DFT results

* Na2AlBO4 (I-4): hybrid DFT (HSE06) calculated least direct gap 6.69 eV
* 1T-hafnium disulphide: hybrid DFT (HSE06) calculated least direct gap 2.74 eV, calculated band gap with spin-orbit coupling 1.74 eV; vs expt.: band gap = 2.06 eV (20 K, transmittance and thermoreflectance)
* tantalum trisulfide (TaS3) (C2/m): r²SCAN+rVV10 density 5.86 g/cm³, energy above competing phases -57 meV/atom, cohesive energy 5.32 eV/atom, states at Fermi level 0.10 per eV per atom; vs expt.: TaS3 (phase not stated): density = 5.959 g/cm³ (x-ray)
* rock-salt yttrium bismuthide: r²SCAN+rVV10 shear modulus 37.3 GPa, Young's modulus 92.9 GPa
* Na3AlAs2 (sodium aluminum arsenide) (Ibam): the RPA on formation and cohesion (on r²SCAN's orbitals) cohesive energy by the RPA 2.65 eV per atom
* CsLaTe2 (cesium lanthanum telluride) (R-3m), compare: mixture: DFT (LDA) volume in LDA 40.20 Å³ per atom, formation energy in LDA -1.478 eV per atom
* Cu2NiTeO6 (I2_12_12_1): r²SCAN+U largest atomic moment 1.68 μB, magnetisation 0.11 T, lead of parallel spins over the best other order -10 meV per magnetic atom
* Hf2NiAl3 intermetallic (R-3m): DFT (r2SCAN) net moment 0.00 μB/atom